Computed values

HSE12 predicts that CaVO3 (R3c) (cell parameters taken from CaNbO3) has a magnetic moment of 0.20 μB per atom.

HSE06 hybrid DFT gives Sr2NiAuP2 (P-6m2) (remark: without LO-TO splitting) a top zone-centre optical mode of 293 cm^-1.

HSE12s+SOC gives Pt4GaGe (P4/mmm) a mean atomic volume of 16.2 Å³ per atom.

PET-OMAD-S (machine-learned potential) predicts that TaTe4 (P4/mcc) (+0.8% strain applied along the [001] axis) has a mean atomic volume of 29.0 Å³ per atom. As measured, unstrained TaTe4 (P4cc) has a volume of 28.89 Å³/atom (diffraction).

r2SCAN meta-GGA predicts that BaSrMg4Ag6 (P6/mmm) has a DOS near EF (about ±0.4 eV) of 0.444 states/eV per atom.

DFT-LDA predicts that Ca3MgCu2 (P4/mmm) has a formation energy from the elements of -0.05 eV/atom.

GGA-PBEsol predicts that In5B2Sb3As4 (R3m) has a mean atomic volume of 26.2 Å³ per atom.

r2SCAN+D3(BJ)-ATM predicts that Cs2PdH6 (Fm-3m) (remark: without LO-TO splitting) has a top zone-centre optical mode of 1965 cm^-1.

r2SCAN-L gives HfZrS2Te2 (P-3m1) (+1.5% (0001) biaxial strain, out-of-plane dimension fixed) a DOS near EF (about ±0.2 eV) of 0.299 states/eV per atom.

OFR2 gives TiMo3S4Te4 (P3m1) a DOS near EF (about ±0.4 eV) of 0.347 states/eV per atom.

GGA-PBEsol gives full-Heusler TiFe2Ge (Fm-3m) (remark: without LO-TO splitting) a top zone-centre optical mode of 301 cm^-1.

DFT-LDA predicts that Cd4SSe2Te (Pmm2) has a mean atomic volume of 28.1 Å³ per atom.

PET-MAD-S 1.6 (machine-learned potential) gives TiNbPt6 (P4/mmm) (remark: without LO-TO splitting) a top zone-centre optical mode of 272 cm^-1.

r2SCAN meta-GGA gives TaW2ReP4 (P-6m2) a formation energy from the elements of -0.50 eV/atom.

GGA-PBEsol predicts that WGe3O8 (Immm) has a DOS near EF (about ±0.4 eV) of 0.194 states/eV per atom, a polycrystalline shear modulus in the Voigt-Reuss-Hill approximation of 125.2 GPa, a Young's modulus (Voigt–Reuss–Hill average) of 310.2 GPa, a highest phonon frequency at q = 0 for the cell used in the calculation of 775.6 cm^-1, a Poisson's ratio (Hill) of 0.239 and a polycrystalline longitudinal sound velocity of 7.102 km/s.

r2SCAN meta-GGA predicts that O3-NaCoO2 has a mean atomic volume of 9.3 Å³ per atom.

HSE06 hybrid DFT gives Li2La4Pd3Pt3 (I4/mmm) a theoretical band gap of 0.00 eV.

r2SCAN meta-GGA predicts that LaCuSe2 (C2/m) has a mean atomic volume of 26.0 Å³ per atom. In the lab, LaCuSe2 (P21/c) shows a volume of 23.06 Å³/atom (diffraction).

GGA-PBEsol gives SrN6 (Fddd) (under 5 GPa) a min. optical phonon freq. at Γ (imag. as negative) of -37.31 cm^-1.

r2SCAN meta-GGA gives ringwoodite (Mg2SiO4) (+3% (110) biaxial strain) a density of 3.414 g/cm3, a ⟨dNN⟩ of 1.795 Å, a minimum first-shell distance around Si of 1.675 Å, a longest Si bond length in the first coordination shell of 1.682 Å and a (110) out-of-plane strain of -1.492 %. In experiments on unstrained Mg2SiO4 (ringwoodite, Fd-3m), the density is 3.563 g/cm³ (anhydrous).

BEEF-vdW predicts that Cu3SbTe4 (I-42m) has a formation energy from the elements of -0.06 eV/atom.

DFT-LDA predicts that N2S3O2 (C2/c) (under 6 GPa) has a theoretical band gap of 1.02 eV.

GGA-PBEsol gives Ti2Pt2GeSi (R3m) (-2% (0001) biaxial strain) a theoretical min. direct gap of 1.225 eV.

r2SCAN meta-GGA predicts that MnZn3Te4 (P-42m) has a conduction-band effective mass of 0.63 m₀.

MACE-MPA-0 (machine-learned potential) predicts that BiSeO (I4/mmm) (remark: without LO-TO splitting) has a top zone-centre optical mode of 372 cm^-1.

DFT-LDA gives Y3Sc2InN6 (C2/m) a theoretical min. direct gap of 0.608 eV.

GGA-PBEsol gives NaGeSb (P63mc) (-1% (0001) biaxial strain) (remark: without LO-TO splitting) a top zone-centre optical mode of 220 cm^-1.

MACE-MPA-0 (machine-learned potential) gives AuB4 (R-3m) (remark: doubtful: the cell is unstable against strain in DFT) a polycrystalline shear modulus in the Voigt-Reuss-Hill approximation of 57.44 GPa, a Young's modulus (Voigt–Reuss–Hill average) of 158.0 GPa, a C11 of 335.2 GPa, a C12 of 138.1 GPa, a C13 of 146.9 GPa and a C33 of 369.6 GPa.

HSE12s predicts that NbPtSi2 (P4/nmm) (cell parameters taken from NbNiSi2) has a DOS near EF (about ±0.2 eV) of 0.375 states/eV per atom.

GGA-PBEsol gives Ca2YCu3 (P4/mmm) (remark: doubtful) an electrical resistivity at 300 K of 20.2 micro-ohm cm.

GGA-PBEsol gives Ag2ScInS4 (I-4) (under +1.2% shear between [001] and [100]) a theoretical min. direct gap of 1.518 eV.

HISS predicts that KNa2BiBr6 (R3) (+1.6% (0001) biaxial strain, out-of-plane dimension fixed) has a theoretical min. direct gap of 4.886 eV, a strain energy of 1.866 meV per atom and a half-trace of the in-plane stress tensor (compression negative) of 0.527 GPa.